First-principles data

With GGA-PBE, we obtain for the indium gallium oxide InGaO₃ [R3c, No. 161] an average volume per atom of 11.5 Å³ per atom. Experimentally, InGaO3 (P63/mmc) has a volume of 11.42 Å³/atom (diffraction). Calculations on the scandium aluminum nitride Sc₂AlN₃ [I4/mmm, No. 139] with GGA-PBE yield an average volume per atom of 10.6 Å³ per atom. Calculations on Sn₂TiSiO₈ [Immm, No. 71] with GGA-PBE yield an average volume per atom of 10.9 Å³ per atom. With SevenNet-l3i5 (machine-learned potential), we obtain for Bi₅SbNi₆ [R32, No. 155] an average volume per atom of 19.4 Å³ per atom.